Computed values

With r2SCAN, we obtain for Ca2CrRe2O12 (C2/c) a calculated band gap E_g of 3.06 eV.
Calculations on Ga2CrS4 (I-4) with r2SCAN yield a calculated band gap E_g of 0.89 eV.
With HSE06 with spin-orbit coupling, we obtain for In4AsP3 (P63mc) a calculated band gap E_g of 1.15 eV.
Calculations on Li3CuTa8O22 (R3) with r2SCANh yield a calculated band gap E_g of 2.50 eV.
With HSE06, we obtain for Ba3CrNb32O56 (P1) a calculated band gap E_g of 0.87 eV.
With r2SCAN, we obtain for AcScGe (I4/mmm) a calculated band gap E_g of 0.00 eV.
Calculations on Nb4O5 (P42/nmc) with r2SCAN yield a calculated band gap E_g of 0.30 eV.
With DD-r2SCANH with spin-orbit coupling, we obtain for ZnB2O4 (R-3) a calculated band gap E_g of 8.86 eV.
Calculations on potassium metagallate (Pbca) with HSE06 yield a calculated band gap E_g of 4.94 eV.
With r2SCANh, we obtain for AuSc15Ge8Se32 (C2/m) a calculated band gap E_g of 0.89 eV.
Calculations on Ca2CdS3 (P-3m1) with G0W0 with spin-orbit coupling yield a calculated band gap E_g of 4.23 eV.
Calculations on SmPtGe (I41md) with PBEsol (remark: 4f levels left out) yield a calculated band gap E_g of 0.00 eV.
With HSE06, we obtain for Mn3Ga2O8 (C2/m) a calculated band gap E_g of 3.11 eV.
Calculations on alpha-NaFeO2-type KBiSe2 with DD-r2SCANH with spin-orbit coupling yield a calculated band gap E_g of 1.41 eV. In the lab, KBiSe2 (R-3m) shows a band gap of 1.09 eV (powder, diffuse reflectance).
With r2SCAN+U, we obtain for Cu3MgO4 (P42/m) a calculated band gap E_g of 1.17 eV.
Calculations on LiSrBeO(BO3) (P31c) with HSE06 yield a calculated band gap E_g of 5.48 eV.